Computed values

## HfMoRh2Ge2 (hafnium molybdenum rhodium germanide) (P21/m)
r²SCAN results
computed bandgap energy: 0.0 eV

## NaBaV3O9 (sodium barium vanadium oxide) (P-6c2)
HSE results
computed bandgap energy: 4.6 eV

## AsBeP (P21)
HSE results
computed bandgap energy: 1.7 eV

## KAlTe2 (potassium aluminum telluride) (I4/mcm)
G0W0 with spin-orbit coupling results
computed bandgap energy: 2.9 eV

## NaCl-type potassium bromide
HSE results
computed bandgap energy: 5.6 eV
observed: band gap 7.5 eV (rock-salt, approximate)

## barium dihydride (Pnma)
HSE results
computed bandgap energy: 3.8 eV

## potassium germanium tribromide (R3c)
HSE results
computed bandgap energy: 2.3 eV

## Ag2BaSiTe4 (I222)
HSE results
computed bandgap energy: 0.7 eV

## CuBr (P4/nmm)
r²SCAN results
computed bandgap energy: 1.4 eV
observed: CuBr (cubic, F-43m): band gap 2.94 eV (293 K)

## NaYZnSe3 (sodium yttrium zinc selenide) (R3m)
HSE results
computed bandgap energy: 2.6 eV

## KTl2AlF6 (potassium thallium aluminum fluoride) (Fm-3m)
r²SCAN results
computed bandgap energy: 5.0 eV

## GeHfSeTe2 (C2/m)
r²SCAN+rVV10 results
computed bandgap energy: 0.6 eV

## O3-NaScO2 (R-3m)
DD-r²SCANH results
computed bandgap energy: 7.3 eV

## O6Ra2SbSc (Fm-3m)
G0W0 with spin-orbit coupling results
computed bandgap energy: 5.6 eV

## orthorhombic silicon(IV) sulfide
HSE results
computed bandgap energy: 3.8 eV

## Lu-Mn-Al compound Lu2Mn3Al (R-3m)
r²SCAN results
computed bandgap energy: 0.0 eV

## CaO6SrTe2 (P-1)
DD-r²SCANH with spin-orbit coupling results
computed bandgap energy: 5.0 eV

## CaB2O4 (I-4)
HSE results
computed bandgap energy: 8.7 eV

## LiTbW2O8 (lithium terbium tungsten oxide) (P2)
HSE results
remark: 4f levels left out
computed bandgap energy: 5.0 eV

## Ca3SbAs (R-3)
HSE results
computed bandgap energy: 1.9 eV

## LiAlTe2 (P3m1)
HSE results
computed bandgap energy: 1.1 eV

## PbInCl3 (lead indium chloride) (R3c)
r²SCAN+rVV10 results
computed bandgap energy: 2.8 eV

## kyawthuite (BiSbO4) (C2/c)
HSE results
computed bandgap energy: 4.3 eV

## MgAu2SnS4 (magnesium gold tin sulfide) (I-42m)
HSE results
computed bandgap energy: 0.6 eV

## TaW2C (tantalum tungsten carbide) (I4/mmm)
r²SCANh results
computed bandgap energy: 0.0 eV

## BaAlH5 (barium aluminum hydride) (P21)
HSE results
computed bandgap energy: 4.3 eV

## Cu4O(SO4) (I-4)
r²SCAN+D4 results
computed bandgap energy: 0.8 eV

## zinc nitride fluoride (P41212)
HSE results
computed bandgap energy: 2.7 eV
observed: Zn2NF (phase not stated): band gap 2.8 eV

## La-Y-Pd-Ag compound La2Y4PdAg2 (I4/mmm), spin polarization neglected
r²SCAN results
computed bandgap energy: 0.0 eV

## BrINbSe2 (Cm)
HSE results
computed bandgap energy: 1.8 eV

## zircon-type ZrSiO4
HSE results
computed bandgap energy: 6.5 eV
observed: band gap 7.1 eV (estimate from synchrotron-excited luminescence spectra)

## LiInF4 (lithium indium fluoride) (Pbcn)
r²SCAN+rVV10 results
computed bandgap energy: 5.2 eV